## cubic Co₄MoNb in No. 216, -3.6% biaxial strain in the (001) plane
DFT (PBEsol) results
theoretical energy band gap: 0.00 eV

## CsCl-type AgLi in No. 221, +1% uniaxial strain along [110]
r²SCAN+D4 results
average volume per atom: 15.4 Å³ per atom
experimental value: unstrained AgLi (Pm-3m): volume 15.90 Å³/atom (diffraction)